GGA-PBEsol predicts that orthorhombic PbHfS3 (010) (space group Pnma) (7.6 Å film) has an ionization potential (IP) of 6.37 eV.
r²SCAN gives the B_N defect (site 1 of 3) in hexagonal ordered W0.8Mo0.2N (space group P-6m2) (1 in 20) a unit cell dimension a of 2.871 angstrom, a c-axis lattice parameter of 14.41 angstrom, a mean dopant–neighbour distance over the 6 closest atoms of 2.197 angstrom and a change in average atomic volume of 0.535 %.
r²SCAN gives hexagonal TiMoN2 (11-20) (space group P63/mmc) (5.7 Å film) (remark: doubtful) an electronic DOS in a window of about ±0.2 eV centered on the Fermi energy of 0.367 states/eV per atom.
LDA predicts that SnGeSeTe (space group R3m) (remark: doubtful: the gap is so narrow that the bands may be inverted) has an orientationally averaged effective hole mass (harmonic average) of 0.134 m_0.
r²SCAN predicts that tetragonal KLaTi2O6 (100) (space group I-42m) (5.5 Å film) has a surface energy σ of 0.91 J/m².
HSE06 predicts that the neutral Vac_O defect (next to 1 Mg and 3 Zn) in orthorhombic ordered Mg0.25Zn0.75O (space group Amm2) (32-atom cell) has a calculated largest energy gap near the Fermi level of 2.577 eV and a calculated energy separation between the highest filled and lowest empty states of 2.577 eV. Experiment gives Mg0.25Zn0.75O (alloy, wurtzite, P63mc) a band gap of 3.8 eV (film, 300 K, optical absorption).
vdW-DF-cx predicts that tetragonal LiMnPO4 (space group I-4) has a maximum spin magnetic moment on a single atom of 4.559 μ_B. In experiments on LiMnPO4 (olivine, Pnma), the ordered moment is 4.29 μB (for Mn).
PBE+D3(BJ) gives a neutral Cu interstitial in WMoSe4 (space group P-6m2) (under +3% of biaxial strain in the (0001) plane, 24-atom cell) (remark: doubtful) a total spin moment per cell of 0.246 μ_B and a maximum spin magnetic moment on a single atom of 0.040 μ_B.
MACE-MPA-0 (machine-learned potential) predicts that monoclinic Al4SiO8 (001) (space group C2/m) (7.4 Å film) has a surface energy σ of 1.37 J/m².
PET-OMat-S (machine-learned potential) gives rutile-type IrO2 (001) (9.5 Å film) a surface energy σ of 2.22 J/m².
RPBE gives orthorhombic In2BAs3 (100) (space group Imm2) (5.9 Å film) a calculated minimum direct band gap of 0.473 eV.
GGA-PBE gives the Bi_Mg defect in tetragonal ordered Mg0.5Cd0.5Te (space group P-4m2) (1 in 8) (remark: doubtful: it includes the strain energy of another functional's geometry) a substitution energy E_sub of 3.19 eV.
GGA-PBE gives CrB-type ScSi (001) (9.1 Å film) (remark: doubtful: it includes the strain energy of another functional's geometry) a surface energy σ of 1.36 J/m².
GGA-PBEsol predicts that the (110) surface of Mg2CdZnO4 (space group P4mm) (6.6 Å film) has an average nearest-neighbor distance of 2.100 angstrom, a slab thickness between the outermost nuclei of 4.809 angstrom and a minimum interatomic distance of 2.035 angstrom.
PW91 predicts that the (100) surface of Ni2GeSi (space group P21) (9.3 Å film) (remark: doubtful: it includes the strain energy of another functional's geometry) has a surface energy σ of 0.64 J/m².
GGA-PBE gives BePbAsP (space group R3m) (remark: doubtful: it includes the strain energy of another functional's geometry) an enthalpy of mixing ΔH_mix from the R3m end members BePbAs2 and BePbP2 of 24.59 meV atom⁻¹.